Computed values

Within DFT-LDA, ZnCu₂LaSr₂Si₃ (Cmcm) is found to have a bulk modulus of 75 GPa.
TaTe2 (R3m) was studied in r2SCAN+rVV10, where its volume equals 27.6 Å³/atom. In experiments on TaTe2 (C2/m), the volume is 26.32 Å³/atom (diffraction).
Interstitial Na in NaMgPO₄ (sodium magnesium phosphate) (Pnma) was studied in r2SCAN meta-GGA, where its binding energy of one added Na atom equals -2.57 eV, its voltage for one added Na atom equals -2.57 V, its volume that one added Na atom takes up equals 92.8 Å³ and its change of the cell's net moment with one Na atom added equals 0.00 μB.
Within r2SCAN meta-GGA, Li8Sr3Ca3Si4N12 (P1) is found to have a density of 3.24 g/cm³, an energy above competing phases of 28 meV/atom and a cohesive energy of 4.43 eV/atom.